First-principles data

Within DFT-PBEsol, tetragonal WSi2 in I4/mmm (+2.4% uniaxial strain along [110]) is found to have a volume per atom of 14 Å³/atom. In the lab, unstrained WSi2 (I4/mmm) shows a volume of 13.48 Å³/atom (diffraction).
δ-WN in P-6m2 was studied in DFT-PBEsol, where its volume per atom equals 10 Å³/atom. In experiments on it, the volume is 10.23 Å³/atom (diffraction).
Ta₄WTiC₆ in C2/m was studied in DFT-PBE, where its volume per atom equals 11 Å³/atom.
Within DFT-PBEsol, MgZnGa₄O₈ in F-43m is found to have a volume per atom of 10 Å³/atom.